First-principles data

With DFT-HSE06, we obtain for Cs9Os4O21 in P1 a calculated energy band gap of 2.62 eV.
With HSEsol, we obtain for PtSO₄ in P4₂/m a mean atomic volume of 13.8 Å^3/atom.
Calculations on MgCr3S4 in C2/c with DFT-r2SCAN yield a shear modulus of elasticity of 39 GPa and a Young's modulus of 100 GPa.
With DFT-r2SCAN, we obtain for AgFe₃S₅ in P2₁ a shear modulus of elasticity of 16 GPa and a Young's modulus of 40 GPa.
Calculations on Cu₂Co₃O₅ in P3m1 with r2SCAN+U yield an incompressibility of 173 GPa.
Calculations on SrMgFe4O8 in P-31m with DFT-HSE06 yield an enthalpy of formation of -2.08 eV atom⁻¹.
With r2SCANh, we obtain for zincblende GaAs in F4̄3m a magnetic moment of 0.00 Bohr magnetons per atom.
Calculations on Mn2HfV2O6 in Pnma with r2SCAN+U yield a mass per unit volume of 6.46 g/cc and an E_hull (compound itself excluded from the hull) of 101 meV atom⁻¹.
Calculations on Ta₇Re₃Au in I4mm with DFT-r2SCAN yield an enthalpy of formation of -0.28 eV atom⁻¹.
Calculations on TiSb₂ in I4/mcm with r2SCAN+D4 yield an incompressibility of 97 GPa. As measured, it has a bulk modulus of 91 GPa (CuAl2-type, resonant ultrasound spectroscopy).
Calculations on HfGeAs₂ in P2₁/m with the learned potential PET-MAD, at its own relaxed structure and not DFT's yield a MLIP-relaxed volume of 19.81 Å^3/atom, an E_f (MLIP energies, MLIP-relaxed geometries) of -0.515 eV atom⁻¹ and a MLIP energy above competing phases (MLIP-relaxed structures) of 97 meV atom⁻¹.
Calculations on AgScIr₂O₆ in P1̄ with DFT-r2SCAN yield a magnetic moment of 0.01 Bohr magnetons per atom.
With DFT-r2SCAN, we obtain for the (100) surface of Ti2NbV in Fm-3m a specific surface energy of 1.92 J/m².
Calculations on Ti₃Ta₃N₅ in C2/m with DFT-r2SCAN yield a magnetic moment of 0.00 Bohr magnetons per atom.
Calculations on Ca₂Sc₂O₅ in Cmcm with DFT-r2SCAN yield a mass per unit volume of 3.73 g/cc, an E_hull (compound itself excluded from the hull) of 34 meV atom⁻¹ and an E_coh per atom of 6.49 eV atom⁻¹.
With DFT-r2SCAN, we obtain for V3CN2 in P63/mmc a magnetic moment of 0.00 Bohr magnetons per atom.
Calculations on YNb₃O₆ in P1 with DFT-r2SCAN yield a calculated energy band gap of 0.69 eV.
Calculations on AgHg₂InTe₄ in P4̄2m with HSEsol yield a calculated lowest direct bandgap of 0.34 eV, a mass per unit volume of 7.06 g/cc and an E_hull (compound itself excluded from the hull) of 5 meV atom⁻¹.
With r2SCAN+rVV10, we obtain for MgCdTe2 in P-421m an enthalpy of formation of -0.69 eV atom⁻¹.
Calculations on LiReO4 in P42/mnm with DFT-r2SCAN yield a mass per unit volume of 2.75 g/cc, an E_hull (compound itself excluded from the hull) of 22 meV atom⁻¹ and an E_coh per atom of 5.39 eV atom⁻¹. As measured, LiReO4 (P-1) has a density of 4.81 g/cm³.
Calculations on Sb₂SiTe₅ in P1̄ with r2SCAN+rVV10 yield a calculated lowest direct bandgap of 0.59 eV.
Calculations on LiSrCuO₂ in I4/mmm with DFT-r2SCAN yield a mass per unit volume of 4.44 g/cc, an E_hull (compound itself excluded from the hull) of 217 meV atom⁻¹ and an E_coh per atom of 4.36 eV atom⁻¹.
With DFT-HSE06, we obtain for Ca₅Si₆O₁₇·5H₂O in Cm a calculated energy band gap of 6.23 eV.
With PBEsol+DMFT at 600 K with a fixed double counting, we obtain for V₂CoRuAs₂ in P2₁/m (double counting: fixed, bands: pbesol, kelvin: 600) a smaller of the magnetic-ion shares of the valence and conduction band edge states in DMFT, taken as 0 when no gap exists or a wide band sets it of 0.00 %.